DFT results

| Formula | Space group | System | Theory | Remark | Result | lab value |
|---|---|---|---|---|---|---|
| SrPd2SnP | I4mm | - | r2SCAN | - | density of states within about 0.2 eV of the Fermi energy 0.421 states/eV per atom | - |
| Al4Se4TeS | Pmm2 | +3% biaxial strain in the (100) plane | mBJ | - | theoretical lowest direct band-gap energy E_dir 3.052 eV | - |
| Sc3AuO6 | P-1 | - | HSEsol | - | theoretical lowest direct band-gap energy E_dir 3.575 eV | - |
| Fe2Co2Al3Si | P4/mmm | P4/mmm ordered phase, 8% dissimilar pairs | PBEsol | - | cell volume per atom 11.1 Å³/atom | - |
| Sr3Ir | P6322 | - | TM | doubtful: it includes the strain energy of another functional's geometry | E_form 0.03 eV per atom | - |
| NaSrHgBi | F-43m | biaxial ε_∥ = -4.5%, (001) plane | PBEsol | doubtful: the gap is so narrow that the bands may be crossed or inverted | theoretical lowest direct band-gap energy E_dir 0.212 eV | - |
| MgZrCu | P4/nmm | - | HSE06 | - | cell volume per atom 19.0 Å³/atom | - |
| Na2FeC5N6H4O3 | Pnnm | biaxial ε_∥ = -3%, (001) plane | LDA | - | theoretical VBM–CBM gap 2.30 eV | unstrained Na2FeC5N6H4O3 (Pnnm): optical gap = 2.45 eV (single crystal, along a, 100 K, polarized absorption) |
| Co2PdSe4 | P-1 | P-1 order | r2SCAN | - | density of states within about 0.4 eV of the Fermi energy 0.592 states/eV per atom; ΔE vs. C2/m order 53.00 meV atom⁻¹ | - |
| NbPt3S8 | P-3m1 | biaxial ε_∥ = +2.4%, (0001) plane | r²SCAN+rVV10 | - | theoretical VBM–CBM gap 0.00 eV | - |
| LuTiNO2 | Imma | - | HSE06 | doubtful: it includes the strain energy of another functional's geometry | E_form -2.73 eV per atom | - |
| In3GaAs2Sb2 | Pmm2 | +1% strain along the [010] axis, no transverse cell relaxation | PET-OMat-S (machine-learned potential) | - | elastic strain energy 0.749 meV atom⁻¹; uniaxial stress (+ tensile, − compressive) 0.761 GPa | - |
| Si5Ge6C | P3m1 | +0.75% axial strain in the [0001] direction | LDA | - | theoretical VBM–CBM gap 0.00 eV | - |
| Zn2SbTi3O8 | R-3m | (10-10) in-plane biaxial strain of +2%, no out-of-plane cell relaxation | r²SCAN+SOC | - | density of states within about 0.4 eV of the Fermi energy 0.385 states/eV per atom | - |
| KNa2VSe4 | I-42m | - | PET-OMat-S+D3(BJ) (machine-learned potential) | without LO-TO splitting | highest-frequency Γ mode without LO–TO splitting 362 cm^-1 | - |
| SbInO3 | Pnma | - | r2SCAN | - | K_0 124 GPa | - |
| Nb3VTe8 | P-6m2 | - | HSE06+D3(BJ) | - | net spin moment 0.31 μB per atom | - |
| HgSiSe | P3m1 | at a pressure of 1 GPa | HSE06 | - | theoretical VBM–CBM gap 0.00 eV | - |
| LaY4 | Cmmm | - | PBEsol | - | cell volume per atom 31.7 Å³/atom | - |
| ScPd6Sn2 | P-62m | - | LDA | - | density of states within about 0.2 eV of the Fermi energy 0.309 states/eV per atom | - |
| Co5Pd4Ni | P3m1 | +1% uniaxial strain along [1-100] | r2SCAN | - | net spin moment 1.16 μB per atom | - |
| Pb2YNbO6 | C2/m | - | MACE-MPA-0 (machine-learned potential) | - | E_form -2.40 eV per atom | - |
| Hf6RuRh | I4/mmm | - | PBEsol | - | cell volume per atom 18.9 Å³/atom | - |
| HfTa3Nb4 | I41/amd | - | r2SCAN | - | E_form 0.04 eV per atom | - |
| CaIn2Se4 | P-42m | - | HSE06 | - | lowest optical phonon frequency at Γ (imaginary shown as negative) 54.81 cm^-1 | - |
| Ba3Bi2P4 | C2/c | - | PET-OMAD-S+D3(BJ) (machine-learned potential) | - | E_form -0.61 eV per atom | - |
| YPtAu4 | F-43m | - | LDA | - | E_form -0.43 eV per atom | - |
| MgCdZn2S4 | I-42m | - | PBEsol | - | theoretical lowest direct band-gap energy E_dir 2.003 eV | - |
| CrFe2S4 | Cm | - | PBEsol | - | E_form -0.64 eV per atom | - |
| AgMnS2 | P63/mmc | - | PBEsol | - | cell volume per atom 16.7 Å³/atom | - |
| MnIrZn4 | C2/m | +1.5% uniaxial strain along [100], other dimensions held | HSE06 | - | net spin moment 0.00 μB per atom | - |
| W3Se4STe | Cm | - | PET-MAD-S 1.6+D3(BJ) (machine-learned potential) | - | cell volume per atom 21.0 Å³/atom | - |